{"formula": "In2STe2", "case": "isolated sheet", "xc": "DFT (r2SCAN)", "calculated band gap [eV]": 0.00}
{"formula": "InAuS3", "sg": "C2/c", "case": "+2.4% biaxial strain in the (100) plane, other dimensions held", "xc": "DFT (PBE)", "average nearest-neighbor distance [angstrom]": 2.427, "min. In–1NN distance [angstrom]": 2.585, "distance from In to its farthest first-shell neighbor [angstrom]": 2.998}
{"formula": "MoNbC2", "sg": "Pmm2", "case": "ε_biax = -0.5% in the (001) plane", "xc": "DFT (r2SCAN)", "DOS within ~0.2 eV of EF [states/eV per atom]": 0.607, "mean magnitude of the group velocity on the Fermi surface [10⁵ m/s]": 3.679, "E_strained − E_unstrained [meV per atom]": 1.213, "mean in-plane stress σ∥ (positive = tensile) [GPa]": -3.497}
{"formula": "SnNbTe4", "sg": "P3m1", "case": "with the lattice vectors of VSnTe4", "xc": "DFT (PBEsol)", "DOS within ~0.2 eV of EF [states/eV per atom]": 0.797}
{"formula": "LuAu3Al7", "sg": "R-3c", "case": "+1% uniaxial strain along [11-20], other dimensions held", "xc": "DFT (r2SCAN)", "DOS within ~0.4 eV of EF [states/eV per atom]": 0.180, "E_strained − E_unstrained [meV per atom]": 0.975, "stress along the uniaxial loading direction (positive for tension) [GPa]": 1.751}
{"formula": "Sn2Hf2TeS3Se4", "case": "isolated sheet, biaxial strain ε∥ = -1%", "xc": "DFT (PBEsol)", "work function Φ [eV]": 5.84}
{"formula": "Hf4TiN5", "sg": "C2/m", "xc": "PET-OMAD-S (machine-learned potential)", "cell volume per atom [Å³/atom]": 11.0}
{"formula": "HgZnS2", "sg": "P3m1", "case": "-3% uniaxial strain along [11-20]", "xc": "DFT (PBEsol)", "cell volume per atom [Å³/atom]": 21.9}
{"formula": "AlGaYN3", "sg": "P3m1", "xc": "LDA (VWN)", "electron effective mass m* [m0]": 0.38}
{"formula": "ordered Cd0.6Hg0.4Te", "sg": "R3m", "case": "biaxially strained by +2% in the (100) plane, cell otherwise fixed", "xc": "MACE-MPA-0 (machine-learned potential)", "E_strained − E_unstrained [meV per atom]": 7.261, "mean in-plane stress σ∥ (positive = tensile) [GPa]": 1.536}
{"formula": "monoclinic Cd3TeO6", "case": "ε_biax = +3% in the (010) plane", "xc": "DFT (PBEsol)", "a [angstrom]": 5.682, "b-axis length [angstrom]": 5.514, "lattice parameter c [angstrom]": 10.06, "calculated density [g/cm^3]": 7.152, "average nearest-neighbor distance [angstrom]": 2.036, "min. O–1NN distance [angstrom]": 1.952, "observed": "Cd3TeO6 (P21/c): a = 5.499, b = 5.639 Å (X-ray diffraction, on the paper's own axes)"}
{"formula": "MoNa2O4", "sg": "Cmcm", "xc": "PET-OMat-S (machine-learned potential)", "lowest optical phonon frequency at Γ (imaginary shown as negative) [cm⁻¹]": 40.82}
{"formula": "RuCS", "sg": "Pmn2_1", "case": "ε_biax = -2.4% in the (100) plane", "xc": "DFT (PBE)", "distance from S to its farthest first-shell neighbor [angstrom]": 1.737, "(100) out-of-plane strain [%]": 1.808}
{"formula": "TaMo5N6", "sg": "C2/m", "xc": "PET-MAD-S 1.6 (machine-learned potential)", "incompressibility [GPa]": 282}
{"formula": "IrSi", "sg": "Pm-3m", "case": "with the lattice vectors of CoSi", "xc": "DFT-LDA", "calculated band gap [eV]": 0.00}
{"formula": "TaNbC2", "sg": "P-6", "xc": "SevenNet-0 (machine-learned potential)", "lowest optical phonon frequency at Γ (imaginary shown as negative) [cm⁻¹]": 71.71}
{"formula": "In5PAs2Sb2", "sg": "R3m", "xc": "PBE+D3(BJ)", "cell volume per atom [Å³/atom]": 30.8}
{"formula": "ordered Hf0.25Zr0.75O2", "sg": "P-4m2", "case": "ε_biax = +1.5% in the (100) plane", "xc": "DFT (PBE)", "calculated Eg (direct) [eV]": 4.088}
{"formula": "CrMnBa2O6", "sg": "P4/mmm", "xc": "MACE-MPA-0 (machine-learned potential)", "cell volume per atom [Å³/atom]": 13.1}
{"formula": "Zr3Si3N8", "sg": "R3", "xc": "RPBE", "remark": "doubtful: it includes the strain energy of another functional's geometry", "formation enthalpy [eV/atom]": -0.87}
{"formula": "MnTe2", "sg": "Fd-3m", "xc": "PBE+rVV10L", "DOS within ~0.4 eV of EF [states/eV per atom]": 0.534, "spin polarisation in the vicinity of the Fermi level [%]": 6.49, "maximum local spin moment [μ_B]": 3.143, "observed": "MnTe2 (Pa-3): ordered moment = 4.28 μB (for Mn, 4 K, neutron diffraction)"}
{"formula": "WMoTi2CN", "sg": "Imm2", "case": "ε_biax = +1.5% in the (001) plane", "xc": "SevenNet-l3i5 (machine-learned potential)", "cell volume per atom [Å³/atom]": 12.7}
{"formula": "ordered Ta0.5Nb0.5P", "sg": "Imm2", "xc": "SevenNet-l3i5 (machine-learned potential)", "Hill-averaged shear modulus GH [GPa]": 98.47, "Young's modulus (Voigt–Reuss–Hill average) [GPa]": 254.2, "ν (Hill average)": 0.291, "isotropic aggregate VP [km s⁻¹]": 6.202, "polycrystalline transverse sound velocity [km s⁻¹]": 3.367, "Debye temperature from elastic constants [K]": 443.4}
{"formula": "ordered CdS0.5Se0.5", "sg": "P-4m2", "xc": "DFT-LDA", "lowest optical phonon frequency at Γ (imaginary shown as negative) [cm⁻¹]": 47.32}